DFT results

[WC] C1 N2 Ta2 W1 in P3m1: density of states within about 0.2 eV of the Fermi energy = 0.113 states/eV per atom
[DFT-PBE] Fe1 Ni1 O6 Si2 in R-3, +2% (0001) biaxial strain, out-of-plane dimension fixed (remark: doubtful): energy relative to the unstrained structure = 8.085 meV/atom
[DFT-PBE] Ag1 Al1 Co1 in I4mm, under uniaxial strain of -0.8% in the [001] direction: cell parameter a = 2.931 Å, c-axis lattice parameter = 9.754 Å, ρ_calc = 7.682 g/cm^3, avg. NN distance rNN = 2.517 Å, minimum first-shell coordination distance d_min of Al = 2.397 Å, first-shell Al bond distance (max.) = 2.397 Å
[DFT-PBEsol] HfSe2, sheet, +2.4% uniaxial strain in its plane, at right angles to a shortest lattice vector, other dimensions held: lowest zone-center optical phonon frequency (negative if imaginary) = 96.07 cm⁻¹
[DFT-PBE] Hf2 K1 La1 O6 in Amm2 (remark: doubtful): formation energy per atom = -3.3 eV per atom
[HSEsol] Al2 Bi1 La1 O6 in P42/mcm, at 8 gigapascals (remark: doubtful: the step to a band edge, which was taken from another method's bands, may not hold here): calculated band gap Eg = 4.3 eV
[MACE-MPA-0 (machine-learned potential)] Ag1 Eu6 In1 in P-6m2: formation energy per atom = -0.2 eV per atom
[PBE+rVV10L] hexagonal close-packed germanium (remark: doubtful): mean Fermi speed = 13.19 10⁵ m/s
[DFT-PBEsol] ordered In0.5Ga0.5Sb in P3m1: V/N = 32 Å3/atom
[GFN1-xTB (tight binding)] NiSi in Fm-3m: V/N = 14 Å3/atom [lab value: NiSi (Pnma): volume 12.10 Å³/atom (diffraction)]
[PET-OMat-S (machine-learned potential)] ordered ZnSe0.875Te0.125 in R3m: V/N = 24 Å3/atom
[DFT (r2SCAN)] Ga4 Mn1 in Im-3m, +1.2% isotropic strain within the (001) plane: maximum local spin moment = 1.984 Bohr magnetons, mean biaxial stress (tension positive) = 2.147 GPa [lab value: Ga4 Mn1 (Im-3m): ordered moment 0.8 μB (for Mn, at 1.5 K, by neutron powder diffraction, on a polycrystal)]